DFT-PBEsol predicts that LiAg2AsSe4 (I-4) has a mean atomic volume of 24.4 A^3/atom. MACE-MPA-0 (machine-learned potential) gives SnScY (P4/nmm) a mean atomic volume of 26.8 A^3/atom. MS2 gives ordered Mg0.5Zn0.5Zr (P4/mmm) a mean atomic volume of 19.7 A^3/atom. HSE06+D3(BJ) predicts that C2H3AuClN (P21/m) has a mean atomic volume of 14.2 A^3/atom. mBEEF gives Pd4InCa3 (Im-3m) a mean atomic volume of 20.5 A^3/atom. PET-OMAD-S (machine-learned potential) predicts that ScInN2 (Pmmn) has a mean atomic volume of 11.8 A^3/atom. MACE-MPA-0 (machine-learned potential) gives RbK2TlBr4 (P2/m) a mean atomic volume of 39.2 A^3/atom. DFT-HSE06 predicts that InIr2Zr (I4/mmm) has a mean atomic volume of 16.9 A^3/atom. DFT-r2SCAN gives Hf2GaO (P63/mmc) a mean atomic volume of 15.2 A^3/atom. DFT-r2SCAN predicts that HgPdZr4 (P4/mmm) has a mean atomic volume of 21.2 A^3/atom. r²SCAN+rVV10 predicts that WC-type MoC has a mean atomic volume of 10.3 A^3/atom. DFT-r2SCAN predicts that Ga2RhAl3 (Immm) has a mean atomic volume of 15.9 A^3/atom. DFT-r2SCAN predicts that ordered In0.75Al0.25As0.75Sb0.25 (Pmm2) (1 GPa) has a mean atomic volume of 27.9 A^3/atom. PET-MAD-S 1.6+D3(BJ) (machine-learned potential) gives HgZn5S6 (P3m1) a mean atomic volume of 20.2 A^3/atom. vdW-DF-cx gives Ni3Sb (I4/mmm) a mean atomic volume of 12.6 A^3/atom. Measurements on Ni3Sb (Pmmn) find a volume of 13.02 Å³/atom (diffraction). DFT-r2SCAN predicts that Mg3V2O8 (R-3m) has a mean atomic volume of 10.9 A^3/atom.